[rigid-ion Morse (force field)] ilmenite-type ZnSiO3 (R-3), at 4.5 GPa: atomic volume = 8.9 Å³/atom [lab value: ZnSiO3 (C2/c) at ambient pressure: volume 11.05 Å³/atom (diffraction)]
[DFT-PBEsol] ZrTe2, sheet: N(E) within ~0.2 eV of EF = 0.341 states/eV per atom